DFT results

formula & space group & case & functional & remark & atomic volume [Å³ per atom] & lab value \\
\hline
Mn2Fe3Ni2 & I4mm & -3% biaxial strain in the (110) plane & PBEsol & doubtful & 10.1 & - \\
orthorhombic ordered LaTiHf₀.₅Zr₀.₅Pt₂ & No. 21 & - & HSE06 & - & 22.0 & - \\
tetragonal manganese monoboride & No. 141 & at a pressure of 10 GPa & r2SCAN & - & 8.1 & MnB (Pnma) at ambient pressure: volume = 8.59 Å³/atom (300 K, diffraction) \\
trigonal ordered BaAl₁.₅In₀.₅O₄ & No. 143 & - & HSE06 & - & 15.9 & - \\